Computed values

crystal; symmetry; functional; remark; result; observed
Mn3ZrS5; Pmmm, orthorhombic; r2SCAN+rVV10; -; "largest atomic moment 4.16 μB; magnetisation 0.00 T; size of the spin polarisation at Fermi level 0.00 %; lead of parallel spins over the best other order -60 meV per magnetic atom"; -
Th2MnCoC2H2; P42/mnm, tetragonal; r²SCAN; -; "largest atomic moment 1.80 μB; magnetisation 0.00 T; size of the spin polarisation at Fermi level 0.00 %; lead of parallel spins over the best other order -140.9 meV per magnetic atom"; -
Zr3Ti2Mn3; C2, monoclinic; r²SCAN; -; "largest atomic moment 3.41 μB; magnetisation 0.20 T; size of the spin polarisation at Fermi level 21 %"; -
La4Cr4O11; P2/c, monoclinic; r2SCAN+U; -; "largest atomic moment 2.67 μB; magnetisation 0.00 T; lead of parallel spins over the best other order -170 meV per magnetic atom"; -
double perovskite Ca2MnWO6; -; r2SCAN+U; -; "largest atomic moment 4.20 μB; magnetisation 0.00 T; lead of parallel spins over the best other order -7 meV per magnetic atom"; ordered moment = 4.91 μB (for Mn, 1.9 K, neutron powder diffraction)
Ti2Mn2FeAl; Cmcm, orthorhombic; r²SCAN; -; "largest atomic moment 2.85 μB; magnetisation 0.66 T; size of the spin polarisation at Fermi level 15 %"; -
CuCd3O4; Pmma, orthorhombic; r2SCAN+U; -; "largest atomic moment 0.63 μB; magnetisation 0.00 T; lead of parallel spins over the best other order -7 meV per magnetic atom"; -
Cr4NbW2O14; P42nm, tetragonal; r2SCAN+U; -; "largest atomic moment 2.48 μB; magnetisation 0.00 T; lead of parallel spins over the best other order -5 meV per magnetic atom"; -
Cu5O2(PO4)2; P-1; HSE06; -; "largest atomic moment 0.76 μB; magnetisation 0.00 T; lead of parallel spins over the best other order -7 meV per magnetic atom"; -
BiIr2O7; Pmm2, orthorhombic; r2SCAN+rVV10; the magnetic order is undecided; "largest atomic moment 0.58 μB; magnetisation 0.10 T; size of the spin polarisation at Fermi level 94 %; lead of parallel spins over the best other order -114 meV per magnetic atom"; -
Cu2FeGa3O8; C2/m, monoclinic; r2SCAN+U; -; "largest atomic moment 4.01 μB; magnetisation 0.00 T; lead of parallel spins over the best other order -6.6 meV per magnetic atom"; -
PdRu2O4; Pmn21, orthorhombic; r²SCAN; -; "largest atomic moment 1.03 μB; magnetisation 0.00 T; size of the spin polarisation at Fermi level 0.00 %; lead of parallel spins over the best other order -42 meV per magnetic atom"; -